First-principles data

Q: What does HSE06@PBE give for trigonal PbCdSSe [P3m1, no. 156]?
A: The calculated bandgap energy is 1.0 eV.

Q: What does GW (G₀W₀@PBE) give for trigonal GeSi3 [P3m1, no. 156] (biaxial ε_∥ = +2%, (10-10) plane)?
A: The calculated bandgap energy is 0.6 eV.

Task: estimate the AM05 result for trigonal WVN2 [P-3m1, no. 164].
Answer: calculated bandgap energy 0.0 eV

Task: estimate the optB88-vdW result for alpha-ZrSi [Pnma] (+1.5% biaxial strain in the (010) plane).
Answer: calculated bandgap energy 0.0 eV
Measurements on unstrained ZrSi (B27, Pnma) find a band gap of 0 eV (metallic, no gap).

Q: What does DFT-PBE give for Sr2H2ClBr [P4mm] (+4.5% shear strain between [110] and [001])?
A: The calculated bandgap energy is 3.8 eV.

Q: What does PBE0 give for monoclinic scandium orthotantalate [Pc, no. 7] (P = 3 GPa)?
A: The calculated bandgap energy is 5.4 eV.

Task: estimate the DFT-HSE06 result for FeSbO4 [Cmmm] (+2.4% uniaxial strain along [010], other dimensions held).
Answer: calculated bandgap energy 3.1 eV

Task: estimate the HSE06@PBE result for wurtzite aluminium antimonide (-2.25% strain along the [0001] axis, no transverse cell relaxation).
Answer: calculated bandgap energy 1.5 eV
Experimentally, unstrained AlSb (phase not stated) has a band gap of 1.6 eV (indirect, conduction minimum at X).

Task: estimate the DFT-PBEsol result for KScHf2O6 [Amm2].
Answer: calculated bandgap energy 3.5 eV

Task: estimate the DFT-PBE result for BaAl2ZrO6 [P4/mmm].
Answer: calculated bandgap energy 1.7 eV

Task: estimate the GW (G₀W₀@PBE) result for MoWS4 [P-6m2].
Answer: calculated bandgap energy 1.4 eV
Experiment gives MoWS4 (alloy, P63/mmc) a band gap of 1.4 eV (photoluminescence at ambient conditions).

Task: estimate the DFT-PBEsol result for monoclinic Ga2Al2GeO8 [Cm, no. 8] (+2% strain applied along the [001] axis).
Answer: calculated bandgap energy 2.9 eV

Q: What does HSE06@PBE give for HfSnSSe3 [P3m1]?
A: The calculated bandgap energy is 0.9 eV.

Task: estimate the DFT-PBE result for monoclinic Ni2Cu5 [C2/m, no. 12] (biaxial ε_∥ = -3%, (001) plane).
Answer: calculated bandgap energy 0.0 eV

Task: estimate the HSE06@PBE result for monoclinic GaAlAs2 [Cm, no. 8] (-1.6% strain applied along the [100] axis).
Answer: calculated bandgap energy 1.8 eV

Q: What does DFT-PBE give for monoclinic KCr3O8 [C2/m, no. 12] (+2% strain along the [001] axis, no transverse cell relaxation)?
A: The calculated bandgap energy is 0.6 eV.